DFT-LDA predicts that YNiMnZn (space group R3m, #160) has a calculated band gap of 0.00 eV.
PET-OMAD-S (machine-learned potential) predicts that BaCaCu (space group P4/nmm) has a volume of 31.8 Å³ per atom.
PET-MAD-S 1.6 (machine-learned potential) gives ZrHfGe2Sb2 (space group P4mm) a shear modulus (Hill average) of 74.41 GPa, a Young's modulus (Hill average) of 175.2 GPa, an elastic constant C11 of 152.7 GPa, an elastic constant C12 of 62.20 GPa, an elastic constant C13 of 45.29 GPa and an elastic constant C33 of 206.8 GPa.
r2SCAN meta-GGA gives LaMg (space group Cmcm, #63) (using the LaIn cell parameters) a density of states within about 0.2 eV of the Fermi level of 1.933 states/eV per atom, a mean Fermi velocity of 2.172 10⁵ m/s, a Drude plasma energy (mean over directions) of 3.264 eV and a resistivity times mean free path, ρλ (mean over directions) of 13.29 10⁻¹⁶ Ω m².
r²SCAN+rVV10 predicts that tetradymite (Bi2Te2S) (space group R-3m) (-1% uniaxial strain along [11-20]) has a volume of 31.7 Å³ per atom. Experiment gives unstrained Bi2Te2S (R-3m) a volume of 32.29 Å³/atom (diffraction).
SevenNet-0 (machine-learned potential) gives Sc4PAsBi2 (space group P2/m) a volume of 23.3 Å³ per atom.
MS-PBEl predicts that SrBi2In2O7 (space group R32, #155) has a volume of 20.6 Å³ per atom.
DFT (PBEsol) gives AgCu7 (space group Fm-3m) a resistivity at 300 K of 2.2 μΩ cm.
DFT (PBEsol) predicts that Hf4O (space group Pm-3m) has a formation energy of -1.10 eV per atom.
r2SCAN meta-GGA predicts that Zr6N2O (space group P-31m, #162) has a formation energy of -1.54 eV per atom.
HSE06 hybrid DFT predicts that Na3HgF6 (space group R3, #146) has a formation energy of -2.08 eV per atom.
r2SCAN meta-GGA predicts that Zr4Fe4AlGa (space group C2/m, #12) has a mean distance from Al to its 4 nearest neighbours of 2.544 Å and a mean distance from Ga to its 4 nearest neighbours of 2.535 Å.
r²SCAN+D3(BJ) gives Ca2CdIBr5 (space group Cm, #8) a volume of 32.6 Å³ per atom.
WC predicts that 2H-SiC (space group P63mc, #186) has a volume of 10.5 Å³ per atom. Measurements on SiC (P63mc) find a volume of 10.34 Å³/atom (diffraction).
r2SCAN meta-GGA gives NiPtF6 (space group R-3, #148) (under biaxial strain of +0.75% in the (10-10) plane) (remark: without LO-TO splitting) a highest zone-center phonon frequency of 585 cm⁻¹.
r2SCAN meta-GGA gives CaSiTeO6 (space group P-6c2, #188) (remark: without LO-TO splitting) a highest zone-center phonon frequency of 827 cm⁻¹.
r2SCAN meta-GGA gives ScInSe2 (space group P63/mmc, #194) a hole mass (harmonic mean over directions) of 0.217 m_e.
DFT (PBEsol) predicts that Ba2Au3Pb (space group Pmm2) has a volume of 28.6 Å³ per atom.
DFT-LDA predicts that In4AlAs4Sb (space group R3m, #160) has a volume of 27.7 Å³ per atom.
HSE06 hybrid DFT gives BaHgAsH (space group P4/nmm, #129) (under biaxial strain of -0.5% in the (001) plane) (remark: doubtful: it relaxed to a cell whose proportions differ from the given one's by over 8%) a volume of 23.0 Å³ per atom.
r2SCAN meta-GGA predicts that Li3SbSe3S (space group Cm, #8) (remark: doubtful) has a hole mass (harmonic mean over directions) of 0.747 m_e.
HSE06 hybrid DFT gives FeNi2Te4 (space group C2/m, #12) a volume of 19.8 Å³ per atom.
PBEsol+D3 predicts that Bi2InSe4Cl (space group C2/m, #12) has a formation energy of -0.62 eV per atom.
AM05 gives WVC2 (space group Amm2) (remark: doubtful: it includes the strain energy of another functional's geometry) a formation energy of -0.17 eV per atom.
BEEF-vdW gives MgSc2Te4 (space group R-3m, #166) a volume of 30.6 Å³ per atom.
SCAN gives Nb4V3WAl4 (space group P2/m, #10) a density of states within about 0.4 eV of the Fermi level of 0.770 states/eV per atom.
r2SCAN meta-GGA predicts that Ag2SnSTeSe (space group Cc, #9) (remark: doubtful: the gap is so narrow that the bands may be inverted) has a hole mass (harmonic mean over directions) of 1.058 m_e.
rev-vdW-DF2 gives Cs5ClI4 (space group Immm, #71) a formation energy of -1.87 eV per atom.
r2SCAN meta-GGA gives LaTeBr (space group P4/nmm, #129) (using the LaTeCl cell parameters) a calculated band gap of 0.64 eV.
r2SCAN meta-GGA gives CdPb3S2Se2 (space group Pmm2, #25) (remark: doubtful: the gap is so narrow that the bands may be inverted) a mean electron effective mass of 0.27 electron masses.
HSE06+BSE predicts that CsCaCO3F (space group P-6m2, #187) has a binding energy of the lowest direct exciton of 1.831 eV and a refractive index at 589 nm with excitons of 1.702.
RPA@PBEsol gives CuSi2 (space group P4/mmm, #123) (remark: doubtful: it includes the strain energy of another functional's geometry) a formation energy of 0.32 eV per atom.